crystal; space group; case; experimental value; functional; remark; result
HfMoNi2Ge4; P4mm; -; -; PBEsol+DMFT; -; "largest persistent d-electron local moment in the paramagnet 0.137 μB; largest instantaneous d-shell moment m_inst 1.755 μB; quasiparticle mass enhancement 1.272"
RhIrNb6; Pm-3; -; -; r2SCAN; -; mean atomic volume 17.0 Å3/atom
AuZr2Sc2; I4/mmm; -; -; revTPSS; -; near-Fermi-level density of states (DOS, window half-width ≈ 0.2 eV) 1.234 states/eV per atom
GaTaO4 (gallium tantalate); F-43m; -; -; r2SCAN+D3(BJ); -; mean atomic volume 24.9 Å3/atom
Ru2NbTi; P4/mmm; sheared by +2.4% between the [100] and [001] axes; -; PET-OMAD-S (machine-learned potential); -; "strain energy per atom 2.080 meV per atom; shear stress component 1.878 GPa"
Al2WVNb2; C2/m; -; -; r2SCAN; -; mean atomic volume 16.0 Å3/atom
ZrSe2; R-3m; +1.5% biaxial strain in the (0001) plane; unstrained ZrSe2 (P-3m1): smallest direct gap 1.61 eV; SCAN; -; calculated minimum vertical band gap 1.448 eV
PbCa2Br6; C2/m; -; -; HSE06+D3(BJ); without LO-TO splitting; highest Γ-point phonon frequency 234 1/cm
CuCNS; P63mc; +1% biaxial strain in the (10-10) plane, other dimensions held; unstrained CuCNS (P63mc): band gap 3.6 eV; SCAN0; -; calculated energy gap 4.19 eV
zinc-blende ZnS; F-43m; -; band gap 3.54 eV (sphalerite, 298 K); MS-PBEl; -; calculated minimum vertical band gap 2.479 eV
Au2LiNaF8; C2/m; +2.4% (001) biaxial strain; -; SevenNet-0 (machine-learned potential); -; lowest zone-center optical phonon frequency (negative if imaginary) -77.38 1/cm
Ti3ZrN2; Imma; pressurized to 4 GPa; -; r2SCAN; -; mean atomic volume 13.0 Å3/atom